Simulation summary

* K<sub>2</sub>NaAlF<sub>6</sub> (dipotassium sodium aluminum hexafluoride) [Fm-3m, #225]: HSE03 calculated E<sub>g</sub>^dir 9.100 eV
* Br1 Ga1 S1 [Pmmn, #59]: r2SCAN calculated E<sub>g</sub>^dir 1.773 eV
* Al2 Ga1 N4 Y1 [Cm, #8]: HSE06 calculated E<sub>g</sub>^dir 3.939 eV
* Ag1 Bi1 O2 [P4mm, #99], using the AuBiO<sub>2</sub> cell parameters: HSEsol calculated E<sub>g</sub>^dir 1.563 eV
* Mo3 S5 Se3 W1 [Pm, #6], +1% [010] uniaxial strain: HSE06@PBE calculated E<sub>g</sub>^dir 1.749 eV
* HfZr3O8 [P-4m2], +1.6% uniaxial strain along [110]: HSE06@PBE calculated E<sub>g</sub>^dir 6.101 eV
* Ga1 In1 S2 [R3m, #160]: PBE0@PBE calculated E<sub>g</sub>^dir 2.264 eV
* wurtzite ZnSe [P63mc]: PBE calculated E<sub>g</sub>^dir 1.212 eV [experiment: band gap = 2.8 eV (wurtzite)]
* beta-indium sulphide: PBEsol calculated E<sub>g</sub>^dir 1.139 eV [experiment: smallest direct gap = 2.03 eV (β, tetragonal, spinel type)]
* Ga6Al2NP7 [Pm], -0.8% biaxial strain in the (100) plane: HSE06@PBE calculated E<sub>g</sub>^dir 1.442 eV
* cassiterite (stannic oxide), pressurized to 5 GPa: revPBE+D3(BJ) calculated E<sub>g</sub>^dir 0.780 eV [experiment: SnO2 (tetragonal, P42/mnm) at ambient pressure: band gap = 3.6 eV]
* AlAs (aluminium arsenide): PBEsol calculated E<sub>g</sub>^dir 1.675 eV [experiment: smallest direct gap = 3.13 eV (Gamma-Gamma)]
* Cd5 Hg2 Se1 Te6 [Imm2, #44], +1% equibiaxial strain in (001): PBE (remark: doubtful: the gap is so narrow that the bands may be crossed or inverted) calculated E<sub>g</sub>^dir 0.071 eV
* ScTaO<sub>4</sub> (scandium orthotantalate) [P-4m2, #115]: GW (G₀W₀@PBE) calculated E<sub>g</sub>^dir 4.218 eV
* Al1 Ga1 O3 [R-3c, #167]: PBE+D3(BJ) calculated E<sub>g</sub>^dir 2.817 eV [experiment: Al1 Ga1 O3 (alloy, R-3c): band gap = 6.45 eV (film, XPS energy-loss onset)]
* Ge3 Ru2 [P-4c2, #116], -0.75% equibiaxial strain in (001): HSE06@PBE calculated E<sub>g</sub>^dir 0.886 eV [experiment: unstrained Ge3 Ru2 (high-temperature, P-4c2): band gap = 0.34 eV (thermal gap)]